According to WC, orthorhombic cesium lead bromide [Pnma] (+0.8% uniaxial strain along [010]) has a calculated minimum vertical band gap of 2.918 eV.
According to r2SCANh, CsZnAs [P63/mmc] has a calculated minimum vertical band gap of 1.244 eV.
At the HISS level, orthorhombic AcLuS3 [Cmcm] (on the lattice of AcLuSe3) shows a calculated minimum vertical band gap of 2.919 eV.
According to HISS, rhombohedral Al3BP4 [R3m] has a calculated minimum vertical band gap of 2.421 eV.
According to HSE06, Hg3Te2Cl2 [I213] has a calculated minimum vertical band gap of 2.888 eV. Measurements on it find a smallest direct gap of 2.82 eV (295 K, absorption edge).
According to r2SCAN0, hexagonal cadmium sulfide [P6_3mc] (at 10 GPa) has a calculated minimum vertical band gap of 3.362 eV. In experiments on CdS (β, zincblende, F-43m) at ambient pressure, the band gap is 2.5 eV.
At the r²SCAN level, CrVO4-type gallium phosphate (on the lattice of AlPO4) shows a calculated minimum vertical band gap of 4.798 eV. Measurements on unstrained GaPO4 (P3121) find a band gap of 7.1 eV.
At the TASK level, orthorhombic CsK2Br3 [Immm] (at 2 GPa) shows a calculated minimum vertical band gap of 7.694 eV.
At the HSEsol level, SrZrN2 [P4/nmm] (on the lattice of SrTiN2) shows a calculated minimum vertical band gap of 1.981 eV.
At the HSE03 level, rhombohedral In3Ga2Al2P7 [R3m] shows a calculated minimum vertical band gap of 1.759 eV.
At the PBE0+SOC level, rhombohedral In2Al5As4P3 [R3m] (-0.5% biaxial strain in the (0001) plane) shows a calculated minimum vertical band gap of 2.476 eV.
At the HSE06 level, rhombohedral YAlCO [R-3m] shows a calculated minimum vertical band gap of 1.968 eV.
According to rSCAN, hexagonal ordered KBeP0.5As0.5 [P-6m2] has a calculated minimum vertical band gap of 1.363 eV.
According to WC, CsLi2BiBr6 [R-3] has a calculated minimum vertical band gap of 3.396 eV.
According to LDA, Zr2PbGeS6Se2 [Cm] (at 3 GPa) has a calculated minimum vertical band gap of 0.549 eV.
According to r²SCAN, monoclinic RbC2O2 [C2/m] (on the lattice of CsC2O2) has a calculated minimum vertical band gap of 3.216 eV.
According to DD-PBE0, rhombohedral CaCdSe2 [R-3m] has a calculated minimum vertical band gap of 2.433 eV.
According to GGA-PBEsol, rhombohedral BaBi2B2O7 [R32] has a calculated minimum vertical band gap of 2.635 eV.
According to r²SCAN, tetragonal lithium zinc phosphide [P4/nmm] has a calculated minimum vertical band gap of 1.534 eV.
According to rev-vdW-DF2, Al2BNP2 [Cm] (on the lattice of Ga2BNP2) has a calculated minimum vertical band gap of 0.526 eV.
According to GGA-PBEsol, cubic Cd6HfO8 [Fm-3m] (remark: doubtful: the gap is so narrow that the bands may be crossed or inverted) has a calculated minimum vertical band gap of 0.120 eV.
At the SG4 level, LiYTe2 [P-3m1] shows a calculated minimum vertical band gap of 1.455 eV.
At the LDA level, orthorhombic Ge2N2O [Cmc2_1] (+1% uniaxial strain along [010]) shows a calculated minimum vertical band gap of 3.040 eV.
According to DD-r2SCANH+SOC, orthorhombic BaAl2Se2Te2 [Cccm] (+1% uniaxial strain along [100]) has a calculated minimum vertical band gap of 3.937 eV.